First-principles data

GaAlSb2 (gallium aluminum antimonide) [No. 115] / PET-OMAD-S+D3(BJ) (machine-learned potential) / elastic constant C44 37.29 GPa
MoO6Te [No. 123] / PET-OMat-S (machine-learned potential) / lowest zone-center optical phonon frequency (negative if imaginary) -321.6 cm^-1
L12 Ni3Ge [Pm-3m], at 4 GPa / GGA-PBEsol (remark: doubtful) / electronic density of states near the Fermi level (within about 0.2 eV) 0.465 states/eV per atom
La2TiFeO6 [P4/mmm] / PET-OMat-S (machine-learned potential) (remark: without LO-TO splitting) / highest Γ-point phonon frequency 665 cm^-1
intermetallic Cu2MnSn [No. 63], biaxially strained by -2.25% in the (100) plane, cell otherwise fixed / r²SCAN / net magnetic moment μ 1.0 μ_B/atom [measured: unstrained Cu2MnSn (Fm-3m): saturation moment per atom = 1.028 μB (saturation magnetisation)]
Cs2LiLaBr6 (cesium lithium lanthanum bromide) [No. 225], constrained to the Cs2LiLaCl6 lattice / r²SCAN (remark: without LO-TO splitting) / highest Γ-point phonon frequency 321 cm^-1
Bi8Te9 (bismuth telluride) [No. 166], +2.25% axial strain along [11-20] at fixed cross-section / PBE+D3(BJ) / mean NN distance 3.103 Å / shortest center-to-vertex distance in the Bi coordination polyhedron 3.058 Å / longest Bi–X distance (X = first-shell neighbor) 3.276 Å
SSeTa, two-dimensional (2D) nanosheet / GGA-PBE / mean NN distance 2.523 Å / thickness between the outermost atoms 3.484 Å / unit cell dimension a 5.888 Å / average distance from the Ta site to its 6 nearest neighbors 2.549 Å
Ga4SSe3, two-dimensional (2D) nanosheet / PBE+D3(BJ) (remark: doubtful: it includes the strain energy of another functional's geometry) / heat of formation -0.6 eV per atom
C2SiSn [No. 156] / GGA-PBE / heat of formation 0.4 eV per atom
GaAlO3 [R3c], -3% biaxial strain in the (0001) plane, other dimensions held / GGA-PBE / reciprocal of the direction-averaged inverse hole effective mass 1.398 m_0 / elastic strain energy 32.69 meV/atom
Mg2Zn3O5 [Imm2], -3% biaxial strain in the (010) plane / rigid-ion Morse (force field) / volume per atom 12 Å3/atom
BaNi4PbSi2 (barium nickel lead silicide) [No. 187], constrained to the CaNi4PbSi2 lattice / GGA-PBEsol / electronic density of states near the Fermi level (within about 0.2 eV) 0.615 states/eV per atom
ZrTa3Nb4N8 (zirconium tantalum niobium nitride) [No. 156], biaxially strained by -1% in the (0001) plane / r²SCAN / strain component in the direction normal to (0001) 0.509 %
BaSnTi2O7 (barium tin titanium oxide) [No. 74] / rigid-ion Morse (force field) / volume per atom 13 Å3/atom
Fe2MoO6 (iron molybdenum oxide) [No. 136] / PBE+U / maximum local spin moment 4.280 μB
tetragonal O3W [No. 130], biaxially strained by +2.4% in the (001) plane / r²SCAN (remark: doubtful) / electron band mass 0.27 m_0 [measured: unstrained O3W (P21/c): electron mass = 0.9 m_e (298 K, approximate value)]
As2CaMn2O10 [No. 70] / r²SCAN / maximum local spin moment 3.210 μB
Cs2NaInI6 (cesium sodium indium iodide) [No. 123], external pressure of 1.5 GPa / GGA-PBEsol / change in cell volume -8.280 %
intermetallic IrCo [No. 166], biaxially strained by -1% in the (0001) plane / MACE-MPA-0 (machine-learned potential) / elastic strain energy 6.034 meV/atom / mean in-plane stress σ_∥ (positive = tensile) -7.658 GPa
Ba2TiMnO6 (barium titanium manganese oxide) [No. 225] / r²SCAN (remark: not the ground state; doubtful) / reciprocal of the direction-averaged inverse hole effective mass 1.154 m_0
Ca3WO6 [R-3], at 16 GPa / GGA-PBEsol / calculated E_g (direct) 3.532 eV
rhombohedral CdO3Ti / GGA-PBE (remark: doubtful) / reciprocal of the direction-averaged inverse hole effective mass 1.666 m_0
cubic GaP, biaxially strained by -2% in the (110) plane / revPBE / calculated E_g (direct) 2.077 eV [measured: unstrained GaP (F-43m): smallest direct gap = 2.76 eV (300 K)]